Simulation summary

Within DFT (LDA), CdSn5S6 (Pm) (+1.5% biaxial strain in the (010) plane) is found to have a conduction-band effective mass of 0.32 mₑ.
NbP (P-6m2) (-1.5% biaxial strain in the (10-10) plane) was studied in optB88-vdW, where its density of states N(E) averaged over approximately E<sub>F</sub> ± 0.2 eV equals 0.354 states/eV per atom, its Fermi velocity averaged over the Fermi surface equals 3.108 10⁵ m/s, its strain energy per atom equals 7.705 meV/atom and its mean in-plane normal stress in the tension-positive convention equals -5.038 GPa.
Within DFT-PBE, MgHfSi2O7 (C2) (+2.4% biaxial strain in the (010) plane) is found to have a lattice constant a of 6.737 angstrom, a b lattice parameter of 8.344 angstrom, a lattice parameter c of 4.875 angstrom, a ρ<sub>calc</sub> of 4.627 g/cm³, a mean nearest-neighbour distance of 1.726 angstrom and a minimum first-shell distance around Hf of 2.041 angstrom.
Within MACE-MPA-0 (machine-learned potential), tetragonal Mn<sub>2</sub>FeVO<sub>6</sub> (P4/mmm) is found to have a wavenumber of the lowest-lying optical phonon at the Brillouin zone centre (negative if imaginary) of -287.4 cm⁻¹.
α-aluminum sulfide (+2% isotropic strain within the (0001) plane) was studied in DFT-PBE, where its strain along the (0001) plane normal equals -1.253 %.
Within DFT-PBEsol, monoclinic Nb<sub>3</sub>WO<sub>8</sub> (P2/m) is found to have a V/N of 11.5 Å³ per atom.
Within DFT-r2SCAN, cubic perovskite sodium niobate is found to have a calculated minimum direct energy gap of 2.877 eV. When NaNbO3 (Pbcm) is measured, the smallest direct gap is 4.45 eV (295 K, spectroscopic ellipsometry).
delta-tantalum nitride was studied in DFT-r2SCAN (remark: doubtful: it includes the strain energy of another functional's geometry), where its formation enthalpy equals -0.94 eV atom⁻¹. Experiment gives TaN (phase not stated) a formation enthalpy of -243.3 kJ/mol (298 K).
Within DFT-PBEsol, Y5Ni2Bi (I4/mcm) is found to have a lattice constant a of 7.599 angstrom, a lattice parameter c of 13.34 angstrom, a ρ<sub>calc</sub> of 6.647 g/cm³, a mean nearest-neighbour distance of 2.897 angstrom, a minimum first-shell distance around Ni of 2.808 angstrom and a maximum first-shell bond length around nickel of 2.977 angstrom.
Within SevenNet-0+D3(BJ) (machine-learned potential), monoclinic BaSbCl (Cc) (remark: doubtful: it relaxed to a cell whose proportions differ from the given one's by over 8%) is found to have a wavenumber of the lowest-lying optical phonon at the Brillouin zone centre (negative if imaginary) of 32.49 cm⁻¹.
Within DFT-PBEsol, β-Ge3N4 (P63/m) (+2% biaxial strain in the (0001) plane) is found to have a strain energy per atom of 12.34 meV/atom and a mean in-plane normal stress in the tension-positive convention of 7.796 GPa.
rhombohedral InGa<sub>3</sub>As<sub>2</sub>Sb<sub>2</sub> (R3m) was studied in DFT-PBE, where its V/N equals 28.4 Å³ per atom.
KSc3VP4 (P-43m) was studied in PET-OMat-S (machine-learned potential) (remark: without LO-TO splitting), where its highest-frequency Γ mode without LO–TO splitting equals 377 cm⁻¹.
B20 RuGe was studied in DFT-PBE (remark: doubtful: it includes the strain energy of another functional's geometry), where its formation enthalpy equals -0.20 eV atom⁻¹.
Within DFT-PBEsol, tetragonal SnSi<sub>4</sub>Ge<sub>5</sub> (I-4) is found to have a hole effective mass m<sub>h</sub>* harmonically averaged over directions of 0.120 mₑ, an arithmetic mean of the Voigt and Reuss shear moduli of 50.66 GPa, an E<sub>Hill</sub> of 124.1 GPa, an elastic constant C<sub>11</sub> of 133.7 GPa and an elastic constant C<sub>12</sub> of 41.12 GPa.
Within revPBE, tetragonal Hf<sub>3</sub>ZrO<sub>8</sub> (P-42m) (remark: doubtful) is found to have a hole effective mass m<sub>h</sub>* harmonically averaged over directions of 1.253 mₑ.
Ti3PtSi4 (Pm) was studied in DFT-PBEsol, where its density of states N(E) averaged over approximately E<sub>F</sub> ± 0.2 eV equals 0.632 states/eV per atom.
Within DFT (LDA), FeCo2Pd (P4mm) is found to have a magnetic moment per atom of 1.60 μB/atom.
Within DFT-PBEsol, monoclinic TiSi<sub>2</sub>O<sub>6</sub> (C2/c) (remark: doubtful: it includes the strain energy of another functional's geometry) is found to have a formation enthalpy of -2.86 eV atom⁻¹.
hexagonal molybdenum mononitride (P6<sub>3</sub>mc) (initial structure: wurtzite) was studied in DFT-PBEsol, where its ρ<sub>calc</sub> equals 7.927 g/cm³, its mean nearest-neighbour distance equals 1.965 angstrom, its lattice constant a equals 2.934 angstrom, its lattice parameter c equals 6.178 angstrom and its min. NN distance for Mo equals 1.965 angstrom. Measurements on MoN (hexagonal) find a density of 9.2 g/cm³ (298 K).
Within PBE0@PBE, MgCdZn2S4 (P3m1) (-2% uniaxial strain along [0001]) is found to have a calculated minimum direct energy gap of 3.381 eV.
Within DFT-PBEsol, orthorhombic YIn<sub>2</sub>N<sub>3</sub> (Immm) (remark: without LO-TO splitting) is found to have a highest-frequency Γ mode without LO–TO splitting of 516 cm⁻¹.
orthorhombic CdHg<sub>2</sub>ZnTe<sub>4</sub> (Pmm2) (ε_[001] = +2.4%, uniaxial) was studied in rev-vdW-DF2, where its strain energy per atom equals 1.307 meV/atom and its uniaxial normal stress (compression negative) equals 0.556 GPa.
YGaAl2N4 (C2/m) (+1% uniaxial strain along [100], other dimensions held) was studied in PET-MAD-S 1.6 (machine-learned potential), where its strain energy per atom equals 1.425 meV/atom and its uniaxial normal stress (compression negative) equals 4.477 GPa.
tetragonal Mn<sub>2</sub>NCl (P-4m2) was studied in MACE-MPA-0 (machine-learned potential), where its V/N equals 15.0 Å³ per atom.
rhombohedral Cd<sub>5</sub>S<sub>2</sub>SeTe<sub>2</sub> (R3m) (-2% isotropic strain within the (0001) plane) was studied in Stillinger-Weber (force field), where its strain energy per atom equals 6.856 meV/atom and its mean in-plane normal stress in the tension-positive convention equals -1.986 GPa.
hexagonal cobalt(II) telluride (P6<sub>3</sub>/mmc) (biaxially strained by +1.5% in the (0001) plane, cell otherwise fixed) was studied in MACE-MPA-0 (machine-learned potential), where its wavenumber of the lowest-lying optical phonon at the Brillouin zone centre (negative if imaginary) equals 61.01 cm⁻¹.
tetragonal dimanganese arsenide (P4/nmm) (AFM, alternating (110) planes) was studied in PBE+rVV10L (remark: doubtful: it includes the strain energy of another functional's geometry), where its energy difference ΔE with respect to the ferromagnetically initialised state equals -52.69 meV per Mn atom.
Within DFT (LDA), layered Li<sub>2</sub>MnO<sub>3</sub> (under 9 GPa pressure) is found to have a maximum first-shell bond length around manganese of 1.869 angstrom and a change in cell volume of -5.832 %.
Within DFT (LDA), orthorhombic Cu<sub>5</sub>In (Pmm2) is found to have a formation enthalpy of 0.10 eV atom⁻¹.
Within PBE+D3(BJ), tetragonal LuAgSSe (I4<sub>1</sub>md) is found to have a V/N of 21.8 Å³ per atom.
LiCuTi4S8 (F-43m) was studied in WC (remark: doubtful), where its density of states N(E) averaged over approximately E<sub>F</sub> ± 0.4 eV equals 0.486 states/eV per atom.